Within GGA-PBEsol, AlB2-type ZrB₂ [#191] is found to have a bulk resistivity at room temperature of 4.8 μΩ cm. In experiments on it, the resistivity is 10 μΩ cm (AlB2-type hexagonal, ceramic, 300 K, four-probe ac resistivity).
Ti2TaMo2 [R-3m] was studied in r²SCAN, where its bulk resistivity at room temperature equals 47.2 μΩ cm.
trigonal TiNbGeC [#164] was studied in r²SCAN, where its bulk resistivity at room temperature equals 21.2 μΩ cm.
hexagonal HfCu₂Al [#194] was studied in GGA-PBEsol, where its bulk resistivity at room temperature equals 21.5 μΩ cm.
rhombohedral Mg₂Sc₂Ag₃ [#166] was studied in r²SCAN, where its bulk resistivity at room temperature equals 27.9 μΩ cm.
Within GGA-PBEsol, tetragonal TiNiSi [#129] (at the lattice parameters of ZrNiSi) is found to have a bulk resistivity at room temperature of 47.6 μΩ cm.
La4In2O [I4/mmm] was studied in GGA-PBEsol, where its bulk resistivity at room temperature equals 112.2 μΩ cm.
Within GGA-PBEsol, orthorhombic Ag₃PdCu₂Sn₂ [#38] is found to have a bulk resistivity at room temperature of 14.6 μΩ cm.
cubic TiMoNbIr [#216] was studied in GGA-PBEsol, where its bulk resistivity at room temperature equals 36.1 μΩ cm.
monoclinic NiAgCu₂ [#10] was studied in r²SCAN, where its bulk resistivity at room temperature equals 3.7 μΩ cm.
Sr3ZnMg3Si2 [P-62m] (on the lattice of Sr3ZnAl3Si2) was studied in r²SCAN, where its bulk resistivity at room temperature equals 59.0 μΩ cm.
tetragonal Mg₆GaSn [#123] was studied in GGA-PBEsol, where its bulk resistivity at room temperature equals 8.8 μΩ cm.
Within GGA-PBEsol, TiGe [P63/mmc] is found to have a bulk resistivity at room temperature of 19.2 μΩ cm. In experiments on TiGe (Pnma), the resistivity is 152.2 μΩ cm (298 K).
Mo3IrCuAl3 [P3m1] was studied in GGA-PBEsol, where its bulk resistivity at room temperature equals 52.9 μΩ cm.
tetragonal LaScPt₂Zn [#119] was studied in r²SCAN, where its bulk resistivity at room temperature equals 50.2 μΩ cm.
cubic Ni₆Zn₂C [#225] was studied in GGA-PBEsol (remark: doubtful), where its bulk resistivity at room temperature equals 13.2 μΩ cm.
Ti3Al [I4/mmm] was studied in r²SCAN, where its bulk resistivity at room temperature equals 47.2 μΩ cm. As measured, Ti3Al (P63/mmc) has a resistivity of 210 μΩ cm.
Sc3Zn4Si2 [P-62m] was studied in GGA-PBEsol, where its bulk resistivity at room temperature equals 33.4 μΩ cm.
cubic Pt₃Rh [#221] was studied in r²SCAN, where its bulk resistivity at room temperature equals 10.4 μΩ cm.
Within GGA-PBEsol, tetragonal SrMgZnIn₂ [#119] is found to have a bulk resistivity at room temperature of 19.5 μΩ cm.
Within GGA-PBEsol, Mg5Li [P-62m] (on the lattice of Mg5Zn) is found to have a bulk resistivity at room temperature of 5.5 μΩ cm.
TiRh2Li [P4/mmm] (on the lattice of TiRh2Zn) was studied in GGA-PBEsol, where its bulk resistivity at room temperature equals 7.4 μΩ cm.
Within GGA-PBEsol, trigonal Zr₃NbSi₂C₂ [#156] is found to have a bulk resistivity at room temperature of 45.6 μΩ cm.
Within r²SCAN, trigonal BaLaCu₂Ge₂ [#164] is found to have a bulk resistivity at room temperature of 34.9 μΩ cm.